{"formula": "AlNbCl8", "sg": "P41", "xc": "r²SCAN+rVV10", "net spin moment [μ_B/atom]": 0.00}
{"formula": "iron diboride", "sg": "P63/mmc", "xc": "r2SCAN", "mass per unit volume [g/cm³]": 5.65, "E_hull (compound itself excluded from the hull) [meV/atom]": 68, "energy of cohesion [eV atom⁻¹]": 5.79, "total DOS at the Fermi energy [per eV per atom]": 0.28}
{"formula": "MgSnO3", "sg": "R3c", "xc": "HSE06", "theoretical E_g^dir [eV]": 4.36, "theoretical E_g (with SOC) [eV]": 4.23, "mass per unit volume [g/cm³]": 5.73, "E_hull (compound itself excluded from the hull) [meV/atom]": 13, "measured": "MgSnO3 (phase not stated): optical gap = 3.38 eV (film, direct allowed, spray-deposited from 1:1 Mg:Sn solution, annealed at 500 C, Tauc plot)"}
{"formula": "KCrP", "sg": "P4/nmm", "case": "compare: mixture", "xc": "RPBE", "volume calculated with the RPBE functional [Å³/atom]": 30.17, "ΔE_f (RPBE) [eV atom⁻¹]": -0.372, "largest atomic magnetic moment calculated with the RPBE functional [μB]": 2.16}
{"formula": "Ba32Y15AgO48F16", "sg": "Cm", "xc": "r2SCAN", "enthalpy of formation [eV atom⁻¹]": -3.40}
{"formula": "Cd2In2Te5", "sg": "P21", "xc": "r²SCAN+rVV10", "mass per unit volume [g/cm³]": 5.76, "E_hull (compound itself excluded from the hull) [meV/atom]": 8, "energy of cohesion [eV atom⁻¹]": 2.75}
{"formula": "LaScS3", "sg": "Pnma", "case": "magnesium-for-scandium substitution (Mg_Sc)", "xc": "the study of a defect (r²SCAN, against HSE06's band edges)", "E_form (mid-gap Fermi level, growth conditions favoring the defect) [eV]": 0.51}
{"formula": "BaZnSi", "sg": "P-6m2", "xc": "r2SCAN", "atomic volume [Å³/atom]": 26.7, "measured": "BaZnSi (P63/mmc): volume = 26.90 Å³/atom (diffraction)"}
{"formula": "Al7Si16BC16N8", "sg": "P3m1", "xc": "HSE06", "mass per unit volume [g/cm³]": 3.26, "E_hull (compound itself excluded from the hull) [meV/atom]": 55}
{"formula": "RbTa8C4Se8", "sg": "P-3m1", "xc": "r2SCAN", "bulk modulus B_0 [GPa]": 44}
{"formula": "SrMg2As2", "sg": "P63/mmc", "xc": "HSE06 with spin-orbit coupling where it matters, at 300 K", "HSE06 hole DOS mass [m0]": 1.88}
{"formula": "Cd2ZnSe3", "sg": "Pnma", "case": "sodium-for-cadmium substitution (Na_Cd)", "xc": "derived from HSE06, and from the study of a defect (r²SCAN+rVV10, against HSE06's band edges, with one trapped carrier's self-interaction removed)", "energy separation between the dopant's acceptor level and the closer band edge [eV]": 0.32}
{"formula": "Ba3GeO5", "sg": "I4/mcm", "case": "(1 1 2)-oriented surface", "xc": "r2SCAN", "surface energy γ [J/m^2]": 0.77}
{"formula": "Ag3TaSe4", "sg": "P-43m", "xc": "HSE06", "theoretical E_g^dir [eV]": 2.92, "theoretical E_g (with SOC) [eV]": 2.45}
{"formula": "Li3Cu3Zn2Al6SeS13", "sg": "P2", "xc": "HSE06", "atomic volume [Å³/atom]": 19.4}
{"formula": "Zn4Re2Te3O20", "sg": "P-3", "xc": "r²SCAN+rVV10", "theoretical electronic band gap [eV]": 1.74}
{"formula": "LaGeSe3", "sg": "P21/c", "xc": "HSE06", "theoretical E_g^dir [eV]": 2.50, "theoretical E_g (with SOC) [eV]": 2.24}
{"formula": "Ni3Pt6InSn2Sb6", "sg": "Cmcm", "case": "(0 1 0)-oriented surface", "xc": "r2SCAN", "H adsorption energy (r2SCAN) [eV]": -0.40}
{"formula": "LiCu4Mg5(SO4)5F5", "sg": "P-1", "xc": "HSE06", "theoretical electronic band gap [eV]": 4.24}
{"formula": "VMoN3", "sg": "Cmcm", "xc": "r2SCAN", "bulk modulus B_0 [GPa]": 264}
{"formula": "VB2", "sg": "C2/m", "xc": "r2SCAN", "mass per unit volume [g/cm³]": 5.08, "E_hull (compound itself excluded from the hull) [meV/atom]": 71, "energy of cohesion [eV atom⁻¹]": 6.39, "total DOS at the Fermi energy [per eV per atom]": 0.39, "measured": "VB2 (P6/mmm): density = 5 g/cm³, cohesive energy = 6.334 eV per atom (derived from formation enthalpy at 298 K)"}
{"formula": "Ba3PtN", "sg": "Cmcm", "xc": "r2SCAN", "atomic volume [Å³/atom]": 31.3}
{"formula": "CaSc2Te4", "sg": "Pnma", "case": "(100) surface", "xc": "the study of adsorption in HSE06 (starting from r²SCAN's structures)", "adsorption energy E_ads of CO calculated with the HSE06 hybrid functional [eV]": -0.53}
{"formula": "KSnSbO3", "sg": "P213", "xc": "r2SCAN", "hydrogenic acceptor ionization energy E_A [meV]": 122.7, "hydrogenic acceptor radius [angstrom]": 8.6, "total (electronic + ionic) dielectric constant ε_0 for screening of a point charge": 7.0}